[DFT (LDA)] CTe₂ [#60]: lowest optical phonon at the zone centre (negative if imaginary) = 10.88 cm⁻¹
[DFT-PBE] LuNiP₂ [#65]: largest spin moment on one atom = 0.000 μB
[DFT-PBEsol] Mn23C6 [Fm-3m], at 4.5 GPa (remark: doubtful): net moment = 0.35 μB per atom
[PET-OMat-S (machine-learned potential)] YMnFeSi₂ [#5]: energy of formation = -0.66 eV per atom
[DFT-r2SCAN] SrHfF₆ [#148]: volume = 21.6 Å³ per atom [experiment: SrHfF6 (P21/c): volume = 15.94 Å³/atom (293 K, diffraction)]
[DFT-PBEsol] AlVO₄ [#63]: hole mass (harmonic mean over directions) = 1.855 m_e, shear modulus (Hill average) = 69.71 GPa, Young's modulus (Hill average) = 173.4 GPa, Poisson's ratio (Hill average) = 0.244, longitudinal speed of sound in a polycrystal = 7.538 km/s
[DFT-PBEsol] LaSO [Cmce]: median energy of the optical transitions = 6.479 eV
[DFT-r2SCAN] LuInSn₂ [#129], +1.5% [110]/[001] shear strain: density of states within about 0.2 eV of the Fermi level = 0.399 states/eV per atom, energy relative to the unstrained cell = 0.371 meV/atom, shear stress = 0.279 GPa
[DFT-r2SCAN] TaV₂Cr₄Mo [#47]: energy of formation = 0.14 eV per atom
[DFT (LDA)] Sr2MgSn3 [Cm]: volume = 28.6 Å³ per atom
[MN12-SX] BaSr₃Zr₄O₁₂ [#38]: theoretical band gap = 5.25 eV
[rSCAN] Fe₆GaGe [#123]: net moment = 1.85 μB per atom
[DFT-r2SCAN] MnIr2Ga4 [R-3m]: energy of formation = -0.50 eV per atom
[DFT-r2SCAN] Au₄Cu₃ [#139]: density of states within about 0.2 eV of the Fermi level = 0.283 states/eV per atom
[PET-MAD-S 1.6 (machine-learned potential)] Hg₃Zn₃SSe₅ [#156] (remark: without LO-TO splitting): top optical phonon = 269 cm⁻¹
[LAK] BaPtGe [#198] (remark: doubtful: it includes the strain energy of another functional's geometry): energy of formation = -1.02 eV per atom
[SOGGA] CsAs₄N₃O₆ [#191]: extinction coefficient at 193 nm = 1.321, long-wavelength refractive index (mean over directions) = 1.882, birefringence (extraordinary less ordinary index) = -0.135
[MACE-MPA-0 (machine-learned potential)] Zn₃PbHg₂S₆ [#1]: lowest optical phonon at the zone centre (negative if imaginary) = 28.18 cm⁻¹
[DFT-PBEsol] SnGe₂SiO₈ [#65] (remark: without LO-TO splitting): top optical phonon = 833 cm⁻¹
[DFT-PBEsol] YAgCd [#12]: density = 7.822 g/cm³, mean distance to the nearest neighbour = 2.916 Å, lattice constant a = 10.60 Å, lattice constant b = 4.801 Å, lattice constant c = 6.551 Å, β of the conventional cell = 128.0 °
[LAK] Ga3B2SbN3As3 [P31m], at 4.5 GPa: volume = 14.9 Å³ per atom
[DFT (LDA)] C₈H₈Br₄ [#14]: theoretical smallest direct gap = 3.092 eV
[DFT-r2SCAN] MgZnO₂ [#59]: theoretical band gap = 3.09 eV [experiment: MgZnO2 (alloy, P63mc): band gap = 4.5 eV (film)]
[G0W0+BSE] Sc₂H₂FBr₃ [#156]: binding energy of the lowest direct exciton = 0.582 eV, energy of the lowest bright exciton = 4.424 eV, refractive index at 589 nm with excitons = 2.293